Simulation summary

At the PBE level, orthorhombic B₄RhTa₄ in Immm shows an E_form of -0.7 eV atom⁻¹. At the r2SCAN level, tetragonal AuCa₄Hg₃ in P4/mmm shows an E_form of -0.7 eV atom⁻¹. According to r2SCAN+rVV10, trigonal Hf₂O₆RbSc in P3m1 has an E_form of -3.4 eV atom⁻¹. According to r2SCAN, ScNbO3 in Imm2 has an E_form of -3.2 eV atom⁻¹. At the PBE level, La3GaBr3 in Pm-3m shows an E_form of -1.4 eV atom⁻¹. At the PBEsol level, tetragonal CCoY in P4₂/mmc shows an E_form of -0.4 eV atom⁻¹. At the HSE06 level, tetragonal CuF₄Sr in I4/mcm shows an E_form of -3.0 eV atom⁻¹. At the r2SCAN level, monoclinic MoO₈V₂ in C2 shows an E_form of -2.3 eV atom⁻¹. According to r2SCAN, tetragonal Cd₂Ge₂Sr in I4/mmm has an E_form of -0.4 eV atom⁻¹. At the r2SCAN level, cubic double perovskite Ba₂BiO₆Y shows an E_form of -2.7 eV atom⁻¹. According to PBE, C14 Mn₂Zr in P6₃/mmc has an E_form of -0.2 eV atom⁻¹. When it is measured, the formation enthalpy is -74.1 kJ/mol, or -0.256 eV/atom (powder, high-temperature direct synthesis calorimetry). According to r2SCAN, orthorhombic AlF₆Y in Imma has an E_form of -4.1 eV atom⁻¹. According to HSE06, rhombohedral GaLu₃O₆ in R3 has an E_form of -3.2 eV atom⁻¹. According to r2SCAN, cubic O₆Rb₂TcU in Fm3̄m has an E_form of -2.5 eV atom⁻¹. At the r2SCAN+U level, MnV3O5 in P21/m shows an E_form of -2.3 eV atom⁻¹. According to r2SCAN+U, monoclinic O₆TiU₂ in C2/c has an E_form of -3.5 eV atom⁻¹. At the PBE level, hexagonal AgLi₂Sc₅ in P6̄m2 shows an E_form of 0.0 eV atom⁻¹. According to PBE, hexagonal KPSn in P6₃mc has an E_form of -0.4 eV atom⁻¹. According to r2SCANh, kesterite Ag₂GeS₄Zn in I4̄ has an E_form of -0.5 eV atom⁻¹. In the lab, Ag2GeS4Zn (phase not stated) shows a formation enthalpy of -449.2 kJ/mol (298 K). At the r2SCAN+rVV10 level, monoclinic Cl₇TeW in C2/m shows an E_form of -0.9 eV atom⁻¹. According to r2SCAN+rVV10, Li5PO in Pnma has an E_form of -1.3 eV atom⁻¹. According to r2SCAN, CeAsS in P4/nmm has an E_form of -1.8 eV atom⁻¹. At the r2SCAN level, tetragonal LaO₆RbTc₂ in P4/mmm shows an E_form of -2.3 eV atom⁻¹. According to r2SCAN, cubic Eu₆FNSn₂ in Fm3̄m has an E_form of -1.4 eV atom⁻¹.